Calculations on Zr2NbWC4 (C2/m) with PET-OMat-S (machine-learned potential) (remark: without LO-TO splitting) yield a highest zone-center phonon frequency of 660 cm⁻¹. With PBE+D3(BJ), we obtain for MoWNb<sub>2</sub>S<sub>8</sub> (Pmm2, no. 25) a formation energy of -1.07 eV per atom. Calculations on CoMo (R-3m, no. 166) with DFT (r2SCAN) (remark: not the ground state; doubtful) yield a formation energy of 0.33 eV per atom. With DFT (PBE), we obtain for VTiSi<sub>4</sub> (F222, no. 22) a density of states within about 0.2 eV of the Fermi level of 0.336 states/eV per atom. With DFT (PBEsol), we obtain for ZrVC2 (P4/mmm) a density of 6.365 g/cm³, a mean distance to the nearest neighbour of 2.190 Å, a lattice constant a of 3.146 Å, a lattice constant c of 4.379 Å and a mean distance from the V site to its 6 nearest neighbours of 2.213 Å. When ZrSiO4 (I41/amd) is measured, the band gap is 7.1 eV (estimate from synchrotron-excited luminescence spectra). With hybrid DFT (HSE06), we obtain for ZrSiO<sub>4</sub> (Cmmm, no. 65) a computed band gap of 2.82 eV. With GLLB-SC, we obtain for cubic HfPbO<sub>3</sub> a hole mass (harmonic mean over directions) of 0.603 m_e. Calculations on Ga<sub>2</sub>SbBi (P4mm, no. 99) with PBE+D3(BJ) (remark: doubtful) yield a density of states within about 0.2 eV of the Fermi level of 0.268 states/eV per atom and a mean Fermi velocity of 6.088 10⁵ m/s.